{"compound": "tetragonal K2ZnSn2Se6", "space_group": "P4/ncc", "system": "at the r2SCAN+rVV10 geometry", "experiment": "K2ZnSn2Se6 (tetragonal): band gap = 1.71 eV", "method": "HISS", "calculated band gap E_g [eV]": 2.84}
{"compound": "Sr-åkermanite (strontium magnesium disilicate)", "space_group": "P-42_1m", "system": "r2SCAN-optimized structure", "experiment": "optical gap = 7.0 eV (roughly, between 10 K and room temperature, from the excitation spectra of Eu²⁺)", "method": "G0W0@r2SCAN", "calculated band gap E_g [eV]": 7.73}
{"compound": "tetragonal cadmium telluromolybdate", "space_group": "P-42_1m", "system": "at the r2SCAN+rVV10 geometry", "experiment": "band gap = 3.59 eV (tetragonal)", "method": "B3LYP", "calculated band gap E_g [eV]": 4.72}
{"compound": "monoclinic Ba2B6O9(OH)4", "space_group": "P2_1", "system": "r2SCAN-optimized structure", "method": "mTASK", "calculated band gap E_g [eV]": 8.75}